DFT results

| Crystal | Space group | Method | Result | experiment |
|---|---|---|---|---|
| Au2TiAl | Fm-3m, #225 | hybrid DFT (HSE06) | formation energy from the elements -0.45 eV/atom | - |
| magnesium thioaluminate (MgAl2S4) | R-3m, #166 | HSE06+D3(BJ) | calculated electronic band gap 3.01 eV | MgAl2S4 (Pnma): band gap = 4.33 eV (single crystal, 13 K, optical absorption) |
| Mg3ZnO4 | Cmmm, #65 | SCAN0 | calculated lowest direct bandgap 6.556 eV | - |
| Li3AgBr4 | I-42m, #121 | HSE06+BSE | EB of the lowest-lying direct exciton 0.776 eV; first bright exciton energy EX 3.734 eV; n_BSE(589 nm) 1.964 | - |